Crystal; Symmetry; System; Method; Remark; Result; lab value
ZrNi2Ge3; #139; -; optB88-vdW; -; density of states N(E) averaged over approximately EF ± 0.4 eV 0.419 states/eV per atom; -
SrMgCoGa2; #123; spins antiparallel between neighbouring (110) planes; r2SCAN; doubtful: the average over energy may be far from the value at the Fermi level itself, and can even change the other way; density of states N(E) averaged over approximately EF ± 0.4 eV 0.562 states/eV per atom; -
TiS2; Pa-3; -; r2SCAN+D3(BJ); -; "density of states N(E) averaged over approximately EF ± 0.4 eV 0.518 states/eV per atom; Hill shear modulus 45.83 GPa; VRH-averaged elastic modulus E 121.4 GPa; energy relative to the 1T phase 313.7 meV/atom; isotropic Poisson ratio (VRH) 0.324; aggregate compressional wave velocity VP 7.097 km/s"; -
Ti3Ru2Ir; #139; under biaxial strain of +2.4% in the (001) plane; PBEsol; -; "density of states N(E) averaged over approximately EF ± 0.4 eV 0.871 states/eV per atom; E(ε) − E(0) 17.94 meV/atom; ⟨σ∥⟩ (tension positive) 8.808 GPa"; -
Mo4Se2TeS5; #8; using the Zr4Se2TeS5 cell parameters; r2SCAN+rVV10; -; density of states N(E) averaged over approximately EF ± 0.4 eV 0.656 states/eV per atom; -
HfZr2Ru4Ge2Si2; #71; -; r2SCAN+D3(BJ); -; density of states N(E) averaged over approximately EF ± 0.4 eV 0.563 states/eV per atom; -
PbCd6S3Se4; #160; -; PBEsol; doubtful; density of states N(E) averaged over approximately EF ± 0.4 eV 0.183 states/eV per atom; -
MnRu2Li; #166; at 6 GPa; r2SCAN; -; "density of states N(E) averaged over approximately EF ± 0.4 eV 0.916 states/eV per atom; highest spin moment of any atom 2.225 μ_B"; -
UIr; #14; -; LDA; -; "density of states N(E) averaged over approximately EF ± 0.4 eV 2.608 states/eV per atom; spin polarization near EF 26.46 %; highest spin moment of any atom 0.923 μ_B"; ordered moment 0.6 μB (for U)
TaRh; #62; -; r2SCAN; -; "density of states N(E) averaged over approximately EF ± 0.4 eV 0.730 states/eV per atom; E − E(Pmma) 43.47 meV/atom"; -
Fe9Co2Ni; #123; -; LDA; -; "density of states N(E) averaged over approximately EF ± 0.4 eV 1.028 states/eV per atom; spin polarization near EF -16.66 %; Hill shear modulus 100.6 GPa; VRH-averaged elastic modulus E 263.7 GPa; elastic tensor component C11 397.1 GPa; elastic tensor component C12 104.8 GPa"; -
CaRuCuSi2; #22; ordered F222 structure; HSE06; -; density of states N(E) averaged over approximately EF ± 0.4 eV 0.343 states/eV per atom; -
MnO4; P2/m; spins alternating (010) planes; r2SCAN+D3(BJ); doubtful: the run may have ended in a false, metastable or unconverged electronic or spin state; "density of states N(E) averaged over approximately EF ± 0.4 eV 0.758 states/eV per atom; highest spin moment of any atom 1.944 μ_B"; -
TaRuW2Mo2; #139; using the TaTiW2Mo2 cell parameters; LDA; -; density of states N(E) averaged over approximately EF ± 0.4 eV 0.974 states/eV per atom; -
Ag2CoAu9; #12; -; PBEsol+SOC; -; "density of states N(E) averaged over approximately EF ± 0.4 eV 0.543 states/eV per atom; highest spin moment of any atom 1.779 μ_B; maximum absolute site-resolved orbital moment m_orb 0.107 μ_B"; -
AgAuGa2Se4; #40; -; r2SCAN; -; "density of states N(E) averaged over approximately EF ± 0.4 eV 0.168 states/eV per atom; total-energy difference E − E(ordered I-4) 66.12 meV/atom"; -
SrMg2InGe; I4mm; -; r2SCAN; doubtful: the average over energy may be far from the value at the Fermi level itself, and can even change the other way; density of states N(E) averaged over approximately EF ± 0.4 eV 0.273 states/eV per atom; -
Ba3Sc2ZrO9; P-3m1; -; TM; -; density of states N(E) averaged over approximately EF ± 0.4 eV 0.805 states/eV per atom; -
NbSn3Se6Te2; #156; -; LDA; -; density of states N(E) averaged over approximately EF ± 0.4 eV 0.613 states/eV per atom; -
NbCo3NiAg; Cm; Cm order with 42% unlike pairs; r2SCAN; -; "density of states N(E) averaged over approximately EF ± 0.4 eV 0.901 states/eV per atom; spin polarization near EF -42.83 %; highest spin moment of any atom 1.772 μ_B"; -
Fe2Rh8Zn2SnPb3; #139; [001] axis strained by +1.6%, remaining dimensions unchanged; r2SCAN; -; "density of states N(E) averaged over approximately EF ± 0.4 eV 0.482 states/eV per atom; spin polarization near EF -40.59 %; highest spin moment of any atom 3.431 μ_B; E(ε) − E(0) 2.722 meV/atom; tension-positive uniaxial stress 3.584 GPa"; -
PtPdSe3S; P-1; P-1 order with 42% unlike pairs; rev-vdW-DF2; doubtful: it relaxed to a cell whose proportions differ from the given one's by over 8%; "density of states N(E) averaged over approximately EF ± 0.4 eV 0.256 states/eV per atom; total-energy difference E − E(ordered Cm) 1.716 meV/atom"; -
Nb4TeS7; #156; +1.12% shear deformation between [11-20] and [0001]; r2SCAN+D3(BJ); -; "density of states N(E) averaged over approximately EF ± 0.4 eV 0.520 states/eV per atom; E(ε) − E(0) 0.112 meV/atom; shearing stress 0.166 GPa"; -
IrRuNi4Al6; I4mm; -; PBEsol; -; "density of states N(E) averaged over approximately EF ± 0.4 eV 0.408 states/eV per atom; Hill shear modulus 92.60 GPa; VRH-averaged elastic modulus E 239.1 GPa; elastic tensor component C11 327.9 GPa; elastic tensor component C12 85.92 GPa; elastic tensor component C13 160.2 GPa"; -
Co6Sn5Al; Cmmm; spins ferromagnetic; r2SCAN; -; "density of states N(E) averaged over approximately EF ± 0.4 eV 0.236 states/eV per atom; spin polarization near EF 12.82 %; highest spin moment of any atom 1.019 μ_B"; -
PtIn2; #140; using the RhIn2 cell parameters; SCAN+rVV10; -; density of states N(E) averaged over approximately EF ± 0.4 eV 0.433 states/eV per atom; -
CaY2Au2AgIn3; #44; -; HSE06; -; density of states N(E) averaged over approximately EF ± 0.4 eV 0.362 states/eV per atom; -
Sc2HfZr3Zn6; #107; under biaxial strain of -1% in the (001) plane; PBEsol; -; "density of states N(E) averaged over approximately EF ± 0.4 eV 0.747 states/eV per atom; E(ε) − E(0) 0.527 meV/atom; ⟨σ∥⟩ (tension positive) -0.652 GPa"; -
HfTiZr2Pt2Si6; #8; using the HfTiZr2Ni2Si6 cell parameters; r2SCAN-L; -; density of states N(E) averaged over approximately EF ± 0.4 eV 0.574 states/eV per atom; -
Re3Pt12Cu; #123; -; LDA; -; density of states N(E) averaged over approximately EF ± 0.4 eV 1.156 states/eV per atom; -
TiNiAl6; #12; ordered, space group C2/m, 50% unlike pairs; vdW-DF3-opt2; -; density of states N(E) averaged over approximately EF ± 0.4 eV 0.437 states/eV per atom; -
Mn2Pd4InSn; #166; non-spin-polarized; PBEsol; -; "density of states N(E) averaged over approximately EF ± 0.4 eV 1.864 states/eV per atom; ΔE vs. FM start 1804 meV per Mn atom"; -